c-BN, +2% (001) biaxial strain by SevenNet-l3i5 (machine-learned potential) → mean atomic volume 6.1 Å³ per atom; vs observed: unstrained BN (F-43m): volume = 5.91 Å³/atom (diffraction)
cubic BAs (F-43m) by PET-MAD-S 1.6 (machine-learned potential) → mean atomic volume 13.7 Å³ per atom; vs observed: volume = 13.63 Å³/atom (diffraction)
AlB2-type TaB2 (P6/mmm) by r2SCAN → mean atomic volume 9.1 Å³ per atom; vs observed: volume = 8.81 Å³/atom (diffraction)
TiWRuC (P6_3mc) by PBEsol → mean atomic volume 12.4 Å³ per atom
C15 CaPd2 (Fd-3m) by PET-OMAD-S (machine-learned potential) → mean atomic volume 18.3 Å³ per atom
3C-SiC (F-43m) by Tersoff (force field) → mean atomic volume 9.8 Å³ per atom; vs observed: volume = 10.35 Å³/atom (diffraction)
B2AsSb (P-4m2) by PBEsol → mean atomic volume 15.7 Å³ per atom
AlB2N2P (I-4m2), -1.2% (001) biaxial strain by PET-MAD-S 1.6 (machine-learned potential) → mean atomic volume 9.2 Å³ per atom
B3AlN4 (P3m1) by PET-MAD-S 1.6 (machine-learned potential) → mean atomic volume 7.0 Å³ per atom
hcp Tl by LDA → mean atomic volume 27.0 Å³ per atom; vs observed: volume = 28.04 Å³/atom (5 K, diffraction)
Al4P3As (P-4m2) by PBEsol → mean atomic volume 21.1 Å³ per atom
IrAg (P-6m2) by PET-OMat-S (machine-learned potential) → mean atomic volume 15.9 Å³ per atom
beta-MoB2, +1% (0001) biaxial strain by PET-OMat-S (machine-learned potential) → mean atomic volume 9.3 Å³ per atom; vs observed: unstrained MoB2 (P6/mmm): volume = 8.27 Å³/atom (diffraction)
hcp Al (P63/mmc) by PBE → mean atomic volume 16.7 Å³ per atom; vs observed: Al (Fm-3m): volume = 16.60 Å³/atom (diffraction)
BaGe (Cmcm) by PBEsol → mean atomic volume 31.6 Å³ per atom; vs observed: volume = 32.45 Å³/atom (diffraction)
SrRh2 (Fd-3m) by PET-OMAD-S (machine-learned potential) → mean atomic volume 18.4 Å³ per atom
ScInN2 (R3m), at 2.5 GPa by PBEsol → mean atomic volume 14.6 Å³ per atom
D022 NbPd3 (I4/mmm) by PBE → mean atomic volume 15.6 Å³ per atom; vs observed: volume = 15.01 Å³/atom (diffraction)
cubic perovskite CsHgF3 by revPBE → mean atomic volume 21.5 Å³ per atom; vs observed: volume = 19.09 Å³/atom (diffraction)
rock-salt MgS (Fm-3m), at 15 GPa by PBEsol → mean atomic volume 15.1 Å³ per atom; vs observed: MgS (Fm-3m) at ambient pressure: volume = 17.61 Å³/atom (diffraction)
antifluorite Rb2Se (Fm-3m) by LDA → mean atomic volume 39.4 Å³ per atom; vs observed: volume = 42.97 Å³/atom (diffraction)
AlBNAs (R3m) by revPBE → mean atomic volume 12.8 Å³ per atom
AlTiCN (P3m1) by PET-MAD-S 1.6 (machine-learned potential) → mean atomic volume 11.1 Å³ per atom
cubic Laves phase LaRh2 by r2SCAN → mean atomic volume 18.7 Å³ per atom; vs observed: volume = 18.63 Å³/atom (diffraction)